DFT results

ordered In0.25Al0.75P0.5As0.5 [P3m1, No. 156], keeping the GaAl3P2As2 lattice
functional: GW (G0W0@PBEsol)
calculated electronic band gap: 1.36 eV

Ni5CuAl6 [Cmmm, No. 65], sheared by +3.6% between the [001] and [100] axes
functional: GGA-PBEsol
calculated electronic band gap: 0.00 eV

ordered Sc0.25Ga0.25Al0.5N [P3m1, No. 156]
functional: revPBE
calculated electronic band gap: 2.92 eV

CaRuO2Se [P4/mmm, No. 123], P = 15 GPa
functional: LAK
calculated electronic band gap: 0.00 eV

TaNb2VO10 [Pm]
functional: GGA-PBE
calculated electronic band gap: 1.46 eV

Sn3Mo3C4Ge2 [P3m1, No. 156]
functional: rev-vdW-DF2
calculated electronic band gap: 0.00 eV

hexagonal La2O3
functional: GW (G0W0@PBE)
calculated electronic band gap: 5.71 eV
measured: band gap 6.0 eV (indirect, approximate)

θ-TaN, (0001) plane strained biaxially by -1.5%
functional: GGA-PBEsol
calculated electronic band gap: 0.00 eV
measured: unstrained TaN (ε, hexagonal B35): band gap 0 eV (a metal, no gap)

SnGeO4 [P-3m1], +1% biaxial strain in the (0001) plane
functional: HSE06
calculated electronic band gap: 2.73 eV

GeSiO4 [P63mc]
functional: GGA-PBEsol
calculated electronic band gap: 3.98 eV

ScTaO4 [P-4m2, No. 115]
functional: GW (G0W0@PBE)
calculated electronic band gap: 3.83 eV

Sr2HfSnO6 [Fm-3m, No. 225]
functional: B3LYP
calculated electronic band gap: 6.16 eV

Ga2ScInO6 [R3, No. 146], (0001) plane strained biaxially by -2%
functional: r²SCAN
calculated electronic band gap: 3.76 eV

L12 NbZn3 [Pm-3m]
functional: GGA-PBE
calculated electronic band gap: 0.00 eV

B2NP [Ima2, No. 46]
functional: r²SCAN
calculated electronic band gap: 0.51 eV

goethite (HFeO2) [Pnma, No. 62], NSP calculation
functional: r²SCAN+rVV10
calculated electronic band gap: 0.00 eV

Ag5CuIn2 [Pm]
functional: LAK
calculated electronic band gap: 0.00 eV

cubic perovskite PbSnO3, P = 6 GPa
functional: HSE06
remark: doubtful: the step to a band edge, which was taken from another method's bands, may not hold here
calculated electronic band gap: 3.19 eV
measured: PbSnO3 (Fd-3m) at ambient pressure: band gap 2.8 eV (powder, UV-vis diffuse reflectance)

ordered Ta0.75Nb0.25NO [Cm, No. 8]
functional: LDA+U
calculated electronic band gap: 1.94 eV

scheelite-type CaMoO4 [I41/a, No. 88]
functional: GGA-PBE
calculated electronic band gap: 3.37 eV
measured: band gap 3.87 eV (powder, optical band gap)

AlSb [F-43m, No. 216]
functional: vdW-DF2
calculated electronic band gap: 0.73 eV
measured: band gap 1.6 eV (zincblende, 0 K)

Sn6SSe5 [Amm2]
functional: HSE06
calculated electronic band gap: 0.51 eV

HfNbAlC [P-3m1, No. 164], P-3m1 chemical order, 0% hetero-pairs
functional: GGA-PBE
calculated electronic band gap: 0.00 eV

Na3Cl2I [P-3m1, No. 164], (0001) plane strained biaxially by +0.8%
functional: HSE06@PBE
calculated electronic band gap: 3.90 eV

open-framework Si (Si24) [Cmcm, No. 63], (100) plane strained biaxially by +3%
functional: HSE06@PBE
calculated electronic band gap: 0.96 eV
measured: unstrained Si (open-framework Si24, Cmcm): band gap 1.3 eV (quasidirect)

Ti3SnO8 [C2/m, No. 12], (001) plane strained biaxially by -1.2%
functional: LDA
calculated electronic band gap: 1.70 eV

Cs6AuCuO2 [P-6m2, No. 187]
functional: GGA-PBEsol
calculated electronic band gap: 1.49 eV

WVO4 [Cmmm], no spin
functional: LDA+U
calculated electronic band gap: 0.00 eV

Pt4AgCuIn2 [P4/mmm, No. 123], under uniaxial strain of -1.5% in the [110] direction
functional: GGA-PBEsol
calculated electronic band gap: 0.00 eV

SiO2 [I41/amd, No. 141], (100) plane strained biaxially by +4.5%
functional: revPBE
calculated electronic band gap: 4.92 eV
measured: unstrained SiO2 (phase not stated): band gap 9.0 eV (300 K)

TlAlH4 [P4/mmm]
functional: r²SCAN0
calculated electronic band gap: 1.58 eV

beta-Si3N4 [P63/m], +3% shear strain between [11-20] and [1-100]
functional: GGA-PBEsol
calculated electronic band gap: 4.17 eV
measured: unstrained Si3N4 (amorphous): band gap 5.0 eV (approximate value)